First-principles data

AgCu2HgLa4Sb8 (I-42m, no. 121), -1% uniaxial strain parallel to [001] | GGA-PBE | atomic volume: 26.3 Å^3/atom
CdHgSeTe (Pmm2), -2% biaxial strain in the (001) plane | r2SCAN+rVV10 | atomic volume: 31.5 Å^3/atom
ordered HgS0.75Se0.25 (P3m1, no. 156) | GGA-PBEsol | atomic volume: 26.2 Å^3/atom
GeNa4O4 (P-1, no. 2) | GGA-PBEsol | atomic volume: 13.6 Å^3/atom
ordered Zr0.5Ti0.5O2 (Pnc2, no. 30) | rigid-ion Morse (force field) | atomic volume: 11.6 Å^3/atom
Ga3AlP4 (Amm2) | GFN1-xTB (tight binding) | atomic volume: 22.2 Å^3/atom
Ag3Au3Sn2 (Pmm2, no. 25), at 10 gigapascals | revPBE | atomic volume: 18.8 Å^3/atom
ordered W0.75Mo0.25O3 (I4mm, no. 107), -1.5% (100) biaxial strain | PET-OMat-S (machine-learned potential) | atomic volume: 13.9 Å^3/atom
O6Pb2SnTi (P4mm, no. 99) | MACE-MPA-0 (machine-learned potential) | atomic volume: 13.8 Å^3/atom
CuAu-type In0.5Ga0.5P | GFN1-xTB (tight binding) | atomic volume: 24.1 Å^3/atom
HfZrTi2O8 (Cm), -2% uniaxial strain along [010] | r²SCAN | atomic volume: 13.1 Å^3/atom
B1-MoN (Fm-3m) | optB88-vdW | atomic volume: 10.4 Å^3/atom; vs experiment: MoN (P63mc): volume 10.01 Å³/atom (diffraction)
BaAl2PbO6 (R32) | PET-OMAD-S (machine-learned potential) | atomic volume: 11.2 Å^3/atom
AlGa2N3 (P3m1, no. 156), +0.75% (0001) biaxial strain | GGA-PBEsol | atomic volume: 11.2 Å^3/atom
AlB2-type B2Sc, -0.5% uniaxial strain parallel to [1-100] | GGA-PBEsol | atomic volume: 9.8 Å^3/atom; vs experiment: unstrained B2Sc (P6/mmm): volume 10.08 Å³/atom (diffraction)
Pt8GeSi3 (P2/m), +1% biaxial strain in the (001) plane | PET-OMAD-S (machine-learned potential) | atomic volume: 15.7 Å^3/atom